Simulation summary

LDA run on orthorhombic Mg2AgGaSe2S2 in Fmm2, no. 42 (remark: doubtful) finished: directional harmonic mean hole mass ⟨1/mh*⟩⁻¹ = 0.635 m₀
r2SCAN run on V3Mn2Co in P4/mmm (remark: doubtful) finished: density of states within about 0.4 eV of the Fermi energy = 0.854 states/eV per atom, spin polarisation of the electronic states near the Fermi level = 9.97 %, largest on-site spin moment = 2.414 μ_B
optPBE-vdW run on orthorhombic GeS2 (010) in Fdd2, no. 43, slab thickness = 15.0 Å finished: ionisation energy = 6.38 eV
HSE06 run on orthorhombic CsFe2SbP in Cmcm, no. 63 (remark: doubtful: it includes the strain energy of another functional's geometry) finished: enthalpy of formation = 0.02 eV per atom
HSE06 run on orthorhombic Sc4SnGeN in Cmcm, no. 63 (remark: doubtful: it includes the strain energy of another functional's geometry) finished: enthalpy of formation = -1.15 eV per atom
PBEsol run on trigonal Y3CoAl3Si2 in P31m, no. 157, V_Si^{×}, cell size N_atoms = 27 finished: density of states within about 0.4 eV of the Fermi energy = 0.441 states/eV per atom
r2SCAN run on monoclinic Ag5BiTe6 in C2/m, no. 12, Te_i^{×}, cell size N_atoms = 36 finished: density of states within about 0.4 eV of the Fermi energy = 0.460 states/eV per atom
PBEsol+DMFT run on hexagonal Ta2MoN3 in P-6m2, no. 187, As_N (next to 6 Ta), 1 out of 12 finished: largest paramagnetic-state d-shell local moment at long times = 0.110 μ_B, maximum equal-time d-shell moment = 1.686 μ_B
HSE06 run on pyrite-type GeN2 finished: theoretical maximum gap around the Fermi energy = 3.896 eV, theoretical highest occupied to lowest unoccupied eigenvalue gap = 3.896 eV
OFR2 run on tetragonal ordered Sr0.25Ca0.75Mg in P4/mmm, no. 123, Sr_Mg^{×}, vs. pure elements, 32 atoms/cell (remark: doubtful: it includes the strain energy of another functional's geometry) finished: ΔEf = 0.55 eV
PBEsol run on Cd9Al2Zn13O24 in P3, far pair (remark: doubtful: the reference from which the result counts may be unsound) finished: pair interaction energy E_int (negative values indicate attraction) = 1.038 eV
r2SCAN run on rhombohedral HfZrAsP (11-20) in R3m, no. 160, slab thickness = 5.5 Å finished: work function Φ = 4.12 eV
rVV10 run on triclinic MoV3S8 in P1, no. 1, N_S (site 5 of 8), 1 out of 16 finished: cell length a = 3.193 Å, lattice constant b = 5.538 Å, unit-cell parameter c = 12.15 Å, average bond length at the dopant site (3 nearest neighbors) = 1.919 Å, volume change per atom = -1.000 %
LDA run on alpha-Li7VN4, N_Li^{×} (next to 4 Li, 4 N and 2 V), vs. pure elements, 48 atoms/cell (remark: doubtful: it includes the strain energy of another functional's geometry) finished: ΔEf = 2.87 eV
vdW-DF-C09 run on cubic Cu3AsS4 in P-43m, no. 215, In_As, 1 out of 4 finished: density of states within about 0.4 eV of the Fermi energy = 0.430 states/eV per atom
LDA run on Sc5N4 in R-3m finished: density of states within about 0.4 eV of the Fermi energy = 0.331 states/eV per atom
PBEsol run on FeSi-type RuSi, Ir_Ru, 12.5% Ir-doped finished: theoretical highest occupied to lowest unoccupied eigenvalue gap = 0.000 eV
PBEsol run on orthorhombic Cu2ZnO3 in Pmmn, no. 59 finished: density of states within about 0.4 eV of the Fermi energy = 0.341 states/eV per atom
rMS-RPBEl run on monoclinic Sc6AsP2Sb2Bi in C2/m, no. 12 (remark: doubtful: it includes the strain energy of another functional's geometry) finished: mixing energy relative to Sc6As3Sb2Bi and Sc6P3Sb2Bi in the C2/m structure = 2.995 meV atom⁻¹
HISS run on scheelite-type BaMoO4 in I41/a, no. 88 finished: theoretical maximum gap around the Fermi energy = 6.580 eV, theoretical highest occupied to lowest unoccupied eigenvalue gap = 6.580 eV; vs lab value: optical gap 4.3 eV (scheelite, powder, solid-state synthesis at 900 C, crystallite size 154 nm, UV-Vis absorption)
HISS run on Sc2MoO6 in P42/mnm, (001) surface, 9.3 Å film (remark: doubtful: it includes the strain energy of another functional's geometry) finished: surface energy γ = 1.45 J m⁻²
HISS run on orthorhombic In3AlN2P2 in Amm2, no. 38, V_P^{×}, cell size N_atoms = 32 finished: theoretical highest occupied to lowest unoccupied eigenvalue gap = 0.000 eV
vdW-DF-cx run on rhombohedral BaLa2Co in R3m, no. 160 finished: density of states within about 0.2 eV of the Fermi energy = 0.945 states/eV per atom, mean magnitude of the group velocity on the Fermi surface = 2.897 10⁵ m/s
r2SCAN run on tetragonal HfTiNi2Ge4 in P4mm, no. 99, Hf_Ni^{×}, cell size N_atoms = 32 finished: density of states within about 0.4 eV of the Fermi energy = 0.528 states/eV per atom
PBEsol run on monoclinic ordered In0.6Ga0.4Te in C2/m, no. 12, Hg_Ga, 1 out of 6 finished: cell length a = 7.394 Å, lattice constant b = 4.267 Å, unit-cell parameter c = 17.57 Å, average bond length at the dopant site (6 nearest neighbors) = 3.025 Å, volume change per atom = 0.644 %
HISS run on orthorhombic VOF (100) in Pnma, no. 62, slab thickness = 10.5 Å finished: largest on-site spin moment = 1.722 μ_B
PBEsol run on Ta3NbV2N3 in P1 finished: density of states within about 0.4 eV of the Fermi energy = 0.498 states/eV per atom, mixing energy relative to TaNbN and TaVN in the Cm structure = 14.29 meV atom⁻¹
PBEsol run on tetragonal ZrMnPt2 in I4/mmm, no. 139 finished: V/N = 15.7 Å³/atom
r2SCAN+SOC run on monoclinic ordered RhAs0.5Sb0.5 in P21/c, no. 14 finished: density of states within about 0.4 eV of the Fermi energy = 0.449 states/eV per atom
PBEsol run on Ir2Rh, (001) film, with a thickness of about 11 Å finished: density of states within about 0.2 eV of the Fermi energy = 1.118 states/eV per atom
mTASK run on trigonal Ge2As2Te5 in P-3m1, no. 164, Ir_Ge, 1 out of 8 (remark: doubtful: the moment doesn't fit the electron count, so bands are partly filled on this k-mesh) finished: net magnetic moment of the simulation cell (spin only) = 0.555 μ_B, largest on-site spin moment = 0.074 μ_B
PBEsol run on cubic KAgF3 in Pm-3m, no. 221 finished: V/N = 15.9 Å³/atom; vs lab value: KAgF3 (Cmmm): volume 16.10 Å³/atom (diffraction)